crystal; space group; experiment; theory; remark; result
K2Te; Fm-3m; a = 8.168 Å (antifluorite); HSE; -; a-axis length 8.183 Å
Cs2SO4 (cesium sulfate); No. 62; -; rev-vdW-DF2; -; theoretical Eg 5.29 eV
1T-TiTe2; P-3m1; volume 26.76 Å³/atom (diffraction); HSEsol; -; volume 26.2 Å³ per atom
ilmenite cobalt titanate; -; static permittivity 19.5 (ceramic, microwave frequency); r2SCAN+D3, with HSE06's ε∞; -; static k value 20.2
Ca2ZnSi2O7; No. 113; refractive index 1.6624 (hardystonite, at 589 nm, along c); r2SCANh; of the electrons alone, at long wavelengths; "real part of the refractive index 1.67; birefringence δ 0.00842"
Cu2ZnSnS4 (CZTS); No. 82; formation enthalpy -468 kJ/mol (at 298 K, by reaction calorimetry from simple sulphides); r2SCAN+rVV10, corrected for spin-orbit coupling; -; formation energy -0.57 eV/atom
GaCl3 (gallium trichloride); No. 12; volume 29.31 Å³/atom (diffraction); rVV10; -; volume 28.4 Å³ per atom
CaCuP2O7; No. 14; -; DFT-LDA; -; electronic part of the relative permittivity (εel) 3.80
Cr2O3; R-3c; refractive index 2.551 (visible); B3LYP; of the electrons alone, at long wavelengths; "real part of the refractive index 2.34; birefringence δ 0.0414"
ferroelectric lithium tantalate; No. 161; formation enthalpy -1419.2 kJ/mol (hexagonal, 298 K); r2SCAN+rVV10; -; formation energy -2.98 eV/atom
YNi2B2C (yttrium nickel borocarbide); No. 139; bulk modulus 180 GPa (body-centred tetragonal borocarbide, single crystal, resonant ultrasound spectroscopy); RPBE; -; bulk modulus K 172 GPa
Ca2AlNbO6; No. 14; a = 5.378, b = 5.416 Å (diffraction, on the paper's own axes); revPBE; -; "a-axis length 5.435 Å; b-axis length 5.508 Å; c lattice constant 9.434 Å; lattice angle β 125.07 °"
B2 TiNi; Pm-3m; bulk modulus 140 GPa (B2); r2SCAN+rVV10; -; bulk modulus K 179 GPa
KAg2SbS4; No. 121; volume 25.01 Å³/atom (diffraction); AM05; -; volume 25.4 Å³ per atom
alpha-tin; -; Sn (diamond cubic (alpha-Sn), Fd-3m): highest zone-centre phonon 198 cm⁻¹ (film, 300 K, Raman spectroscopy); RPBE; without LO-TO splitting; maximum zone-center phonon frequency (no LO-TO splitting) 167 cm⁻¹
K3CdB5O10; No. 14; -; r²SCAN; -; "a-axis length 7.563 Å; b-axis length 18.825 Å; c lattice constant 8.364 Å; lattice angle β 120.75 °"